Task: estimate the PET-MAD-S 1.6 (machine-learned potential) result for AlCd [R-3m, rhombohedral] (remark: doubtful: it relaxed to a cell whose proportions differ from the given one's by over 8%; without LO-TO splitting).
Answer: top optical phonon 234 cm⁻¹

Task: estimate the GLLB-SC result for Sn3HfS2Se6 [P3m1, trigonal] ((0001) plane strained biaxially by +1.6%).
Answer: mean electron mass 0.49 electron masses

Task: estimate the DFT-PBEsol result for rhombohedral elemental bismuth [R-3m, rhombohedral] (ε_biax = -1.5% in the (0001) plane, all other strains zero) (remark: without LO-TO splitting).
Answer: top optical phonon 98 cm⁻¹
When unstrained Bi (rhombohedral, R-3m) is measured, the highest zone-centre phonon is 100 cm⁻¹ (inelastic neutron scattering).

Q: What does DFT-PBEsol give for R-Nb2O5 [C2/m]?
A: The volume is 14 Å³ per atom.
Experimentally, it has a volume of 14.64 Å³/atom (diffraction).

Task: estimate the PBE+D3(BJ) result for MoWS2Se2 [P-6m2, hexagonal] ((0001) plane strained biaxially by -3%).
Answer: strain normal to the (0001) plane 1.114 %

Q: What does DFT (LDA) give for Zr2TiS3Se3 [P3m1]?
A: The calculated band gap is 0.0 eV.

Task: estimate the DFT-PBEsol result for Hf2SrBaO6 [P4/mmm, tetragonal] ((100) plane strained biaxially by -1%) (remark: doubtful).
Answer: hole mass (harmonic mean over directions) 1.181 m_e

Q: What does CHGNet 0.3.0 (machine-learned potential) give for V2W3C2N3 [Pm]?
A: The volume is 10 Å³ per atom.

Task: estimate the PBE+D3(BJ) result for InB3N3Sb [Pmm2, orthorhombic].
Answer: energy of formation -0.1 eV per atom

Task: estimate the PET-MAD-S 1.6 (machine-learned potential) result for CaSrF4 [R-3m, rhombohedral].
Answer: energy of formation -4.3 eV per atom

Task: estimate the DFT-PBE result for ZnNd2O4 [I4/mmm, tetragonal].
Answer: density 7.375 g/cm³, mean distance to the nearest neighbour 2.095 Å, lattice constant a 3.886 Å, lattice constant c 12.46 Å and mean distance from the Zn site to its 4 nearest neighbours 1.943 Å

Task: estimate the LDA (VWN) result for FeCoNi [P3m1].
Answer: density of states within about 0.2 eV of the Fermi level 1.069 states/eV per atom, mean Fermi velocity 2.446 10⁵ m/s, spin polarisation near the Fermi level -63.25 % and largest spin moment on one atom 2.583 μB